Simulation summary

compound	symmetry	case	theory	remark	volume [Å³/atom]	experiment
CdAl2S4	R-3m	-	MACE-MPA-0+D3(BJ) (machine-learned potential)	-	21.7	CdAl2S4 (I-4): volume = 22.82 Å³/atom (diffraction)
Al2Cu3Y	P6/mmm	-	optB88-vdW	-	16.3	-
WVC	P-3m1	-	PET-MAD-S 1.6 (machine-learned potential)	-	11.6	-
Mo3TiSe2Te6	P3m1	uniaxial [1-100] strain of +2%	r²SCAN+rVV10	-	25.1	-
Ga2InAuLa	C2	-	OFR2	-	21.6	-
rock-salt magnesium selenide	Fm-3m	uniaxial [111] strain of -3%	PBEsol+D3	-	19.5	-
In3Ga2P2As3	R3m	-	HSE06	-	25.1	-
Ga3NiLa	I4mm	-	PBEsol	-	18.3	-
wolframite-type scandium tantalate	-	uniaxial [010] strain of -2%	HSE06	-	11.5	-
Tl2LaAcSe2S2	P2/m	-	r2SCAN	-	32.0	-
VLiF6	C2/m	uniaxial [001] strain of +2.4%	PET-OMAD-S (machine-learned potential)	-	13.7	-
InAg2Au	Pmmm	-	LDA	-	17.2	-
Al2InMn	I4/mmm	-	HSE06	-	18.3	-
bismuth tantalate (BiTaO4)	C2/c	-	SevenNet-0 (machine-learned potential)	-	13.5	BiTaO4 (Pnna): volume = 13.72 Å³/atom (diffraction)
AuAgY2Sr2Se6	Amm2	-	MACE-MPA-0 (machine-learned potential)	-	25.9	-
B6As3PSb2	P1	-	PBEsol	-	14.5	-
SnCuPd2	I4/mmm	-4.5% isotropic strain within the (010) plane	r2SCAN	-	15.1	-
SrRa2Br6	P-62m	-	AM05	-	33.6	-
ordered Mg0.25Zn0.75Se0.5Te0.5	Cm	-	LDA	-	26.1	-
Al2BP3	P3m1	1.5 GPa	PET-OMat-S (machine-learned potential)	-	17.5	-
SnKSe2S	P-1	-	PBEsol	-	29.8	-
AgMgLa	I4/mmm	-	WC	-	25.4	-
Ag2Cu2Sn	I4mm	-	LDA	doubtful: it relaxed to a cell whose proportions differ from the given one's by over 8%	15.5	-
AlGaCdSSe3	P1	+1% isotropic strain within the (001) plane	r2SCAN	-	25.5	-
I2Cl	P1	-	rVV10	-	38.2	-
CsHHfF6	P1	-	HSE06	-	20.4	-
hcp indium	-	-	PBEsol	-	25.8	In (I4/mmm): volume = 26.14 Å³/atom (diffraction)
Zn3Hg2MgS6	P3m1	-	HSE06	-	22.3	-
tantalum disulfide (TaS2)	Cm	-	optPBE-vdW	-	20.4	TaS2 (Fmm2): volume = 35.06 Å³/atom (diffraction)
BiGaO4	Cmmm	-	LDA	-	11.7	-
copper (Cu)	-	uniaxial [110] strain of -1%	PET-OMat-S (machine-learned potential)	-	11.7	unstrained Cu (Fm-3m): volume = 11.81 Å³/atom (diffraction)
Sn2Ge4Se2TeS3	Cm	-	r2SCAN	doubtful: it relaxed to a cell whose proportions differ from the given one's by over 8%	24.9	-